## double perovskite LiLa₂RuO₆
EV93 results
net magnetic moment μ: 0.30 μB per atom

## iron disilicide (FeSi₂) (Fm3̄m), +1% equibiaxial strain in (111)
HSE06 results
DOS within ~0.2 eV of EF: 0.585 states/eV per atom
average electron speed at the Fermi level: 6.741 10⁵ m/s

## lead oxalate (PbC₂O₄) (C2/c)
vdW-DF2 results
electron effective mass m*: 2.69 m₀

## RhGa2 (P4/mmm)
PBEsol results
DOS within ~0.2 eV of EF: 0.465 states/eV per atom
average electron speed at the Fermi level: 6.834 10⁵ m/s

## SiGe (P4̄m2)
r2SCAN results
cell volume per atom: 21.3 A^3/atom

## HgPb₄S₅ (R3̄m)
HSE06 results
calculated energy gap: 1.05 eV

## calcium plumbate (Ca₂PbO₄) (I4/mmm), in the Ca₂ZrO₄ lattice
DD-RSH-CAM results
calculated energy gap: 3.83 eV
experiment: Ca2PbO4 (Pbam): optical gap 2.94 eV (from a Tauc plot, at an unstated temperature, by diffuse reflectance, on a powder)

## Zr₂TaNbGe₂ (Immm)
PBEsol results
cell volume per atom: 18.2 A^3/atom